DFT results

Q: What does r2SCAN give for CrRhPt in C2/m?
A: The cell volume per atom is 14.0 Å3/atom.

Q: What does r2SCAN give for K₂PdSe₂O₈ in P1̄, triclinic?
A: The cell volume per atom is 18.4 Å3/atom.

Q: What does r2SCAN+U give for PaFe₂LaO₈ in I4̄m2, tetragonal?
A: The cell volume per atom is 14.2 Å3/atom.

Task: estimate the r2SCAN+U result for U₂Tl₅Br₁₂ in C2/m, monoclinic.
Answer: cell volume per atom 40.6 Å3/atom

Task: estimate the r2SCAN+rVV10 result for Ca₂GeSe₄ in P2₁, monoclinic.
Answer: cell volume per atom 25.8 Å3/atom

Task: estimate the r2SCAN+rVV10 result for Te₃Se in Pmmn, orthorhombic.
Answer: cell volume per atom 30.4 Å3/atom

As measured, RhY (Pm-3m) has a volume of 19.77 Å³/atom (diffraction).
Q: What does r2SCAN give for B2 RhY in Pm3̄m, cubic?
A: The cell volume per atom is 19.9 Å3/atom.

Task: estimate the r2SCAN result for Ti6ON5 in C2/m.
Answer: cell volume per atom 9.6 Å3/atom

Task: estimate the r2SCAN result for Ca₄Ba₂N in I4/mmm, tetragonal.
Answer: cell volume per atom 41.8 Å3/atom

Experimentally, Zn4NaAs3 (R-3m) has a volume of 20.61 Å³/atom (200 K, diffraction).
Task: estimate the r2SCAN result for Zn₄NaAs₃ in P6₃/mmc, hexagonal.
Answer: cell volume per atom 20.4 Å3/atom

Task: estimate the r2SCAN result for Rb₂Se₃O₇ in P1̄, triclinic.
Answer: cell volume per atom 19.3 Å3/atom

Task: estimate the r2SCAN+rVV10 result for AuLaBaSe₃ in P2₁/m, monoclinic.
Answer: cell volume per atom 29.5 Å3/atom